{"formula": "zinc-blende gallium antimonide", "case": "(111)-plane biaxial strain: +0.8%", "xc": "r²SCAN", "average volume per atom [Å3/atom]": 29}
{"formula": "Cu7Ge", "sg": "Fm-3m", "case": "+2.25% shear strain between [110] and [001]", "xc": "r²SCAN", "ρ(300 K) [uOhm cm]": 6}
{"formula": "STi2", "sg": "P63/mmc, no. 194", "xc": "PBEsol", "average volume per atom [Å3/atom]": 16, "measured": "STi2 (Pnnm): volume 14.72 Å³/atom (diffraction)"}
{"formula": "NiPTa", "sg": "P63/mmc, no. 194", "case": "same cell size and shape as HfNiP", "xc": "PBEsol", "total magnetic moment per atom [Bohr magnetons per atom]": 0.0}
{"formula": "Ag3PS4", "sg": "I-42m", "xc": "PET-OMAD-S (machine-learned potential)", "remark": "without LO-TO splitting", "ω_max(Γ) [cm⁻¹]": 478}
{"formula": "Cr3MoTi2", "sg": "R-3m, no. 166", "xc": "MACE-MPA-0 (machine-learned potential)", "average volume per atom [Å3/atom]": 14}
{"formula": "Fe6GeZn", "sg": "P4/mmm, no. 123", "xc": "r²SCAN", "DOS within ~0.2 eV of EF [states/eV per atom]": 0.396, "spin polarization around the Fermi energy [%]": -42.85, "maximum spin magnetic moment on a single atom [μB]": 2.686}
{"formula": "HgMg5Se4Te2", "sg": "P3m1, no. 156", "xc": "r²SCAN", "lowest optical-branch frequency at the BZ center (negative for an imaginary mode) [cm⁻¹]": 19.54}
{"formula": "Ba2CoSn", "sg": "R3m, no. 160", "xc": "LDA", "remark": "doubtful", "E_f [eV atom⁻¹]": -0.2}
{"formula": "LaBiRuAlO6", "sg": "R3", "xc": "MACE-MPA-0 (machine-learned potential)", "E_f [eV atom⁻¹]": -2.2}
{"formula": "CsI6In2La", "sg": "R3, no. 146", "xc": "r²SCAN", "hole effective mass (harmonic mean over directions) [mₑ]": 0.677}
{"formula": "CdZn6S7", "sg": "R3m", "xc": "r²SCAN", "remark": "without LO-TO splitting", "ω_max(Γ) [cm⁻¹]": 348}
{"formula": "Be2Cd2S3Se", "sg": "Pm, no. 6", "xc": "PBEsol", "Debye temperature from elastic wave velocities [K]": 328.0}
{"formula": "Al4As3Ga2N3", "sg": "Cm, no. 8", "case": "under uniaxial strain of +0.8% in the [100] direction", "xc": "PET-MAD-S 1.6 (machine-learned potential)", "average volume per atom [Å3/atom]": 16}
{"formula": "B2 MnPd", "sg": "Pm-3m, no. 221", "case": "(001)-plane biaxial strain: -1.2%", "xc": "SCAN", "remark": "not the ground state", "total magnetic moment per atom [Bohr magnetons per atom]": 2.3}
{"formula": "Ir2RuW", "sg": "Cmcm, no. 63", "xc": "OFR2", "E_f [eV atom⁻¹]": -0.3}